With LDA, we obtain for zinc-blende InP (F-43m) (-4.5% biaxial strain in the (001) plane) a V/N of 23.8 Å^3/atom. Experimentally, unstrained InP (F-43m) has a volume of 25.27 Å³/atom (diffraction).
Calculations on Ag (Im-3m) with PBE+SOC yield a DOS near EF (about ±0.2 eV) of 0.292 states/eV per atom and a mean magnitude of the group velocity on the Fermi surface of 13.66 10⁵ m/s.
With PBE, we obtain for monoclinic Pt₄GeSi₃ (Pm) (+1% uniaxial strain along [010], other dimensions held) a DOS near EF (about ±0.2 eV) of 0.248 states/eV per atom, an E(ε) − E(0) of 1.037 meV/atom and a σ (uniaxial, tension positive) of 2.170 GPa.
With PET-OMAD-S (machine-learned potential), we obtain for otavite (CdCO3) (R-3c) a V/N of 11.4 Å^3/atom. When CdCO3 (R-3c) is measured, the volume is 11.39 Å³/atom (diffraction).
With PBE+D3(BJ), we obtain for Ga2PSb (R3m) a Fermi-level density of states of 0.024 states/eV per atom.
With MACE-MPA-0 (machine-learned potential), we obtain for HfNb3O8 (Immm) (at 3 GPa) a V/N of 12.2 Å^3/atom.
Calculations on hexagonal Sc₂GaAlO₆ (P6̄m2) (-1.5% biaxial strain in the (10-10) plane) with MACE-MPA-0 (machine-learned potential) yield an E(ε) − E(0) of 4.319 meV/atom and a mean biaxial stress (tension positive) of -4.256 GPa.
With PBE, we obtain for hexagonal Ni₇Al₂Ga₂ (P6̄m2) (-1% biaxial strain in the (0001) plane) a DOS near EF (about ±0.4 eV) of 0.618 states/eV per atom, an E(ε) − E(0) of 3.000 meV/atom and a mean biaxial stress (tension positive) of -3.790 GPa.
With PBE+D3(BJ), we obtain for γ-gallium(II) selenide (R3m) (-1% biaxial strain in the (0001) plane) a directionally averaged hole effective mass (harmonic mean) of 0.238 m_0, an E(ε) − E(0) of 1.894 meV/atom and a mean biaxial stress (tension positive) of -1.144 GPa. As measured, GaSe (phase not stated) has a hole mass of 0.5 m_e (density-of-states, approximate value, p-type, Hall constant).
Calculations on monoclinic zirconium oxide (P2₁/c) (+1.5% uniaxial strain along [010]) with r²SCAN yield an electron effective mass m* of 1.29 m_0.
Calculations on hexagonal ruthenium diselenide (P6₃/mmc) with MS2 yield a DOS near EF (about ±0.2 eV) of 0.783 states/eV per atom.
With PBEsol, we obtain for Hf2GeSiO8 (P-4m2) an electron effective mass m* of 0.71 m_0.
With PBE, we obtain for HgTe (F-43m) (at 2 GPa) a lattice parameter along the a axis of 6.533 angstrom, a density of 7.817 g cm⁻³, an average nearest-neighbor distance of 2.829 angstrom, a minimum first-shell distance around Hg of 2.829 angstrom, a maximum distance from Hg to its first-shell neighbors of 2.829 angstrom and a ΔV/V of -4.925 %. In experiments on HgTe (zincblende, F-43m) at ambient pressure, a = 6.453 Å (300 K) and the density is 8.12 g/cm³ (300 K).
With HSE06@PBE, we obtain for orthorhombic Cs₂Sn₂Cl₃I₃ (Pmmm) (remark: doubtful: the step to a band edge, which was taken from another method's bands, may not hold here) a calculated band-gap energy of 0.84 eV.
Calculations on orthorhombic diiron carbide (Pnnm) (spins ferromagnetic) with PBEsol yield a lattice parameter along the a axis of 4.246 angstrom, a b of 4.609 angstrom, a unit cell dimension c of 2.792 angstrom, a density of 7.518 g cm⁻³ and an average nearest-neighbor distance of 1.896 angstrom. Experiment gives Fe2C (Pnnm) a = 4.318 Å (nanostructure, quoted experiment, on the paper's own axes). Experiment gives Fe2C (phase not stated) a density of 7.16 g/cm³ (X-ray density).
With MACE-MPA-0 (machine-learned potential), we obtain for YNi2B2C (I4/mmm) (-1% uniaxial strain along [001]) an E(ε) − E(0) of 0.708 meV/atom and a σ (uniaxial, tension positive) of -2.093 GPa.